| Compound | Space group | System | Functional | Remark | Calculated band gap [eV] | lab value |
|---|---|---|---|---|---|---|
| HfZr3S2Se6 | Pm | -1.5% uniaxial strain along [010] | GFN1-xTB (tight binding) | doubtful: it relaxed to a cell whose proportions differ from the given one's by over 8% | 0.13 | - |
| Ga<sub>4</sub>PAs<sub>2</sub>Sb | Pmm2, orthorhombic | - | HSE06 | doubtful: the step to a band edge, which was taken from another method's bands, may not hold here | 1.05 | - |
| Ni3Pd | P-6m2 | - | PBE | - | 0.00 | - |
| simple cubic silicon | - | started as Pm-3m | rev-vdW-DF2 | - | 0.00 | Si (phase not stated): band gap = 1.12 eV (indirect, intrinsic) |
| HgMnTe<sub>2</sub> | Pmmm, orthorhombic | - | LAK | - | 0.00 | - |
| scandium nitride | Fm-3m, cubic | on the lattice of TbN | PBE | - | 0.28 | unstrained ScN (rock salt, Fm-3m): band gap = 1.2 eV (ARPES) |
| TiV<sub>2</sub>NbO<sub>8</sub> | Pm, monoclinic | - | rVV10+U | - | 0.00 | - |
| Hf2Se3Te | Cm | P3m1 order | rSCAN | - | 0.00 | - |
| ZrNbO<sub>4</sub> | P-4m2, tetragonal | - | PBEsol | - | 0.00 | - |
| titanium nitride | - | -0.8% uniaxial strain along [001] | PBEsol | - | 0.00 | unstrained TiN (rock-salt (B1), Fm-3m): band gap = 0 eV (a metal, no gap) |
| BaPbSn<sub>2</sub>O<sub>6</sub> | Amm2, orthorhombic | - | rev-vdW-DF2 | - | 0.82 | - |
| yttrium niobate | I-4m2, tetragonal | - | PBEsol | - | 1.90 | YNbO4 (monoclinic fergusonite, C2/c): band gap = 4.55 eV (powder, UV-vis diffuse reflectance) |
| tiemannite (mercury selenide) | - | - | B3PW91 | - | 0.00 | band gap = 0.0 eV (zero-gap material) |
| Na<sub>6</sub>SnWO<sub>8</sub> | P2, monoclinic | - | PBE0@PBE | - | 5.23 | - |
| SrCaTi<sub>2</sub>O<sub>6</sub> | I-42m, tetragonal | - | PBE0 | - | 4.40 | - |
| Cd<sub>4</sub>SSe<sub>2</sub>Te | Pm, monoclinic | +0.75% biaxial strain in the (010) plane | PBEsol | - | 0.28 | - |